Computed values

MACE-MPA-0 (machine-learned potential) predicts that Ru5Ni2Ge4 (P3m1) has an energy of formation of -0.08 eV per atom.
CAM-B3LYP predicts that ZnInPTe (R3m) has a computed band gap of 3.79 eV.
GW (G0W0 from HSE06) gives Ga2BN3 (Imm2) (at 7.5 GPa) a computed smallest direct gap of 4.856 eV.
SevenNet-0 (machine-learned potential) gives Ba₂SbTaO₆ (C2/m) a lowest optical phonon at the zone centre (negative if imaginary) of -135.3 cm⁻¹.
r2SCAN predicts that rock salt aluminium nitride (ε_[110] = -3%, uniaxial) has a volume of 8.0 Å³ per atom. In the lab, unstrained AlN (P63mc) shows a volume of 10.43 Å³/atom (diffraction).
rVV10 predicts that ZrTi4Se10 (P-3m1) (at 4 GPa) has a volume of 21.3 Å³ per atom.
SevenNet-0 (machine-learned potential) predicts that LaIrPdSb₂ (P4/nmm) (remark: without LO-TO splitting) has a top optical phonon of 190 cm⁻¹.
r2SCAN predicts that Fe₂RuNi₂Cu (C2) (up-up-down spin configuration) has a net moment of 0.37 μB per atom.
r2SCAN-L predicts that CaAgTe₂ (P4/mmm) has a density of states within about 0.2 eV of the Fermi level of 0.527 states/eV per atom and a mean Fermi velocity of 4.842 10⁵ m/s.
optPBE-vdW predicts that C10H2CuF12O4 (P-1) has a lowest optical phonon at the zone centre (negative if imaginary) of 30.58 cm⁻¹.
PBEsol gives Fe5Sn (P-3m1) a lattice constant a of 4.086 Å, a lattice constant c of 5.149 Å, a density of 8.877 g/cm³, a mean distance to the nearest neighbour of 2.423 Å, a shortest distance from Fe to its first shell of neighbours of 2.364 Å and a longest distance from Fe to its first shell of neighbours of 2.918 Å.
rVV10 gives silicon(IV) selenide (SiSe₂) (P3̄m1) (remark: doubtful: the gap is so narrow that the bands may be inverted) a hole mass (harmonic mean over directions) of 0.367 m_e.
r2SCAN+D3(BJ) gives niobium(IV) selenide (NbSe₂) (P6₃/mmc) (ε_[11̄00] = -1.5%, uniaxial) a volume of 21.5 Å³ per atom. Measurements on unstrained NbSe2 (P-6m2) find a volume of 22.24 Å³/atom (diffraction).
r2SCAN gives Pd₉CuSn₂ (P4/mmm) a volume of 15.5 Å³ per atom.
Stillinger-Weber (force field) predicts that Hg₃S₂Se (P4̄m2) has a volume of 26.1 Å³ per atom.
mBEEF gives VMoO5 (P4/n) (remark: doubtful) an energy of formation of -2.39 eV per atom.
MACE-MPA-0 (machine-learned potential) gives fluorite-type platinum dialuminide (Fm3̄m) (ε_[111] = -1%, uniaxial) a volume of 17.3 Å³ per atom. Measurements on unstrained PtAl2 (Fm-3m) find a volume of 17.20 Å³/atom (diffraction).
HSE06 predicts that ferric antimonate (FeSbO₄) (I4₁md) (biaxially strained by -1.2% in the (001) plane) has a lattice constant a of 6.465 Å, a lattice constant c of 6.216 Å, a density of 6.177 g/cm³, a mean distance to the nearest neighbour of 1.964 Å, a shortest distance from Fe to its first shell of neighbours of 1.957 Å and a longest distance from Fe to its first shell of neighbours of 2.081 Å. Experimentally, unstrained FeSbO4 (rutile, P42/mnm) has a density of 6 g/cm³ (powder).
PBEsol gives Na₄WO₅ (I4) a bulk modulus of 44 GPa.
PBEsol gives LaVMnP2 (I-4m2) (on the lattice of SrVMnP2) (remark: doubtful) a density of states within about 0.2 eV of the Fermi level of 0.776 states/eV per atom, a spin polarisation near the Fermi level of 25.52 %, a largest spin moment on one atom of 2.001 μB, a magnetocrystalline anisotropy (positive for an easy axis) of 0.047 meV/atom, a magnetocrystalline anisotropy per volume (positive for an easy axis) of 0.432 MJ/m³ and an orbital moment of the most magnetic element of 0.024 μB.
PET-OMat-S (machine-learned potential) gives B2Al4N5As (P3m1) an elastic constant C44 of 11.21 GPa and a Poisson's ratio (Hill average) of 0.297.
HSE06 gives diantimony tritelluride (Sb₂Te₃) (I4₁md) (at the lattice parameters of In₂Te₃) a computed band gap of 0.39 eV. As measured, Sb2Te3 (phase not stated) has a band gap of 0.3 eV (approximate value, p-type).
HSE06+D3 predicts that C₂F₃N (Cmc2₁) (at a pressure of 3 GPa) has a computed smallest direct gap of 8.711 eV.
PET-OMAD-S (machine-learned potential) predicts that Pb₅SnS₃Te₃ (P3m1) (ε_[0001] = +2.4%, uniaxial) has an energy relative to the unstrained cell of 1.486 meV/atom and a uniaxial stress, positive in tension of 0.763 GPa.